Calculations on P substituting for Se in SnGeSeTe (Cm) (1 in 9) with HSE06 hybrid DFT yield a calculated widest band gap in the vicinity of the Fermi level of 0.213 eV and a calculated HOMO-LUMO gap of 0.000 eV. Calculations on a neutral O vacancy defect (VO) in Ba2CrNbO6 (Fm-3m) (40-site supercell) with HSE06 hybrid DFT (remark: not the ground state; doubtful) yield a calculated widest band gap in the vicinity of the Fermi level of 0.777 eV. With HSE06+D3(BJ), we obtain for Pb substituting for As (site 1 of 3) in SbAs3Te6 (P21/m) (1 in 12) a calculated widest band gap in the vicinity of the Fermi level of 0.372 eV and a calculated HOMO-LUMO gap of 0.000 eV. Calculations on a Ni atom occupying a Zn lattice site (NiZn) in spinel ZnGa2O4 (Fd-3m) (1 out of 4) with HSE06 hybrid DFT (remark: doubtful) yield a calculated widest band gap in the vicinity of the Fermi level of 3.188 eV. Experimentally, undoped MgGeP2 (sphalerite, F-43m) has a band gap of 2.0 eV. With HISS, we obtain for a Zr atom occupying a Mg lattice site (ZrMg) in chalcopyrite MgGeP2 (1 out of 10) a calculated widest band gap in the vicinity of the Fermi level of 1.110 eV, a calculated HOMO-LUMO gap of 0.721 eV, a total spin magnetic moment of the cell of 2 μ_B and a maximum site-projected spin moment of 0.848 μ_B. Calculations on a neutral Ge vacancy defect (VGe) in Sr3GeSe4 (Pmn21) (32-site supercell) with HISS (remark: doubtful: the cell, or its vacuum, may be too small for this result) yield a calculated widest band gap in the vicinity of the Fermi level of 1.337 eV and a calculated HOMO-LUMO gap of 1.337 eV. Calculations on a neutral O vacancy defect (VO) (site 2 of 4) in Lu2ZnO4 (C2/m) (28-site supercell) with r2SCAN meta-GGA yield a calculated widest band gap in the vicinity of the Fermi level of 2.116 eV and a calculated HOMO-LUMO gap of 2.116 eV. With HSE06 hybrid DFT, we obtain for InGaWO6 (P-421m) a calculated widest band gap in the vicinity of the Fermi level of 2.969 eV and a calculated HOMO-LUMO gap of 2.969 eV. Experimentally, undoped ScNbO4 (monoclinic wolframite-type, P2/c) has a band gap of 4.8 eV (powder, UV-vis diffuse reflectance). With DD-RSH-CAM, we obtain for an Er atom occupying a Nb lattice site (ErNb) in monoclinic wolframite ScNbO4 (1 out of 4) (remark: doubtful) a calculated widest band gap in the vicinity of the Fermi level of 4.465 eV. Calculations on Na3Ca3AlAs4 (P63mc) with DFT-LDA yield a calculated widest band gap in the vicinity of the Fermi level of 0.856 eV and a calculated HOMO-LUMO gap of 0.856 eV. Calculations on S substituting for O in NaO (P63/mmc) (1 in 16) with TPSSh yield a calculated widest band gap in the vicinity of the Fermi level of 2.914 eV and a calculated HOMO-LUMO gap of 2.914 eV. With HSE06 hybrid DFT, we obtain for an As atom occupying a Te lattice site (AsTe) (site 3 of 6) in MgCd2Zn3Te6 (Pmm2) (1 out of 12) a calculated widest band gap in the vicinity of the Fermi level of 1.802 eV and a calculated HOMO-LUMO gap of 0.000 eV.